Calculated properties

Calculations on Co2FeMn (I-4m2) (on the lattice of MnFePt2) with DFT-PBE yield a net magnetic moment μ of 0.72 Bohr magnetons per atom.
With WC, we obtain for CuCdO2 (R3m) a net magnetic moment μ of 0.00 Bohr magnetons per atom.
Calculations on Pb2TiNbO6 (P4/mmm) with DFT-PBEsol yield a net magnetic moment μ of 0.00 Bohr magnetons per atom.
Calculations on B2 HfCo (Pm-3m) (at 12 GPa) with DFT (LDA) (remark: not the ground state; doubtful) yield a net magnetic moment μ of 0.00 Bohr magnetons per atom.
With DFT (LDA), we obtain for Mn2PI (P3m1) a net magnetic moment μ of 0.02 Bohr magnetons per atom.
As measured, unstrained Fe3Y (R-3m) has a saturation moment per atom of 1.31 μB. With r2SCAN+rVV10, we obtain for Fe3Y (R-3m) (+1.6% biaxial strain in the (0001) plane) a net magnetic moment μ of 1.62 Bohr magnetons per atom.
With PBE+U, we obtain for ZnMn2CdTe4 (Cm) a net magnetic moment μ of 1.25 Bohr magnetons per atom.
Calculations on NiBa2As2O8 (C2/m) with DFT (r2SCAN) yield a net magnetic moment μ of 0.15 Bohr magnetons per atom.
With DFT-PBE, we obtain for Ni2Pt2BaAs6 (C2/c) a net magnetic moment μ of 0.00 Bohr magnetons per atom.
With r2SCAN+D3(BJ), we obtain for ReVS2Te2 (P-6m2) a net magnetic moment μ of 0.19 Bohr magnetons per atom.
With DFT-PBE, we obtain for Mn2AlSb (P21) (+2% uniaxial strain along [001], other dimensions held) a net magnetic moment μ of 1.07 Bohr magnetons per atom.
Calculations on Al2RuBiO6 (R3) with SCAN yield a net magnetic moment μ of 0.00 Bohr magnetons per atom.
With hybrid DFT (HSE06), we obtain for MnSe (I-4m2) a net magnetic moment μ of 0.00 Bohr magnetons per atom.
Calculations on La2FeAlO6 (R-3) with DFT-PBE yield a net magnetic moment μ of 0.48 Bohr magnetons per atom.
Calculations on BaCrO2 (P4/mmm) (-3% biaxial strain in the (001) plane, other dimensions held) with DFT-PBEsol yield a net magnetic moment μ of 0.00 Bohr magnetons per atom.
Calculations on Cr4AlCuS8 (F-43m) with DFT-PBE yield a net magnetic moment μ of 0.85 Bohr magnetons per atom.